Calculated properties

hybrid DFT (HSE06) predicts that InGaN$_{2}$ (indium gallium nitride) (#9) has a calculated largest gap near E$_{F}$ of 1.629 eV and a calculated highest occupied to lowest unoccupied eigenvalue gap of 1.629 eV. Experiment gives In0.5Ga0.5N (alloy, wurtzite, P63mc) a band gap of 1.75 eV (film, 295 K, optical absorption).
DFT (PBEsol) predicts that Ag4Hg2SiGeSe4Te4 (C2) has a calculated band gap of 0.00 eV.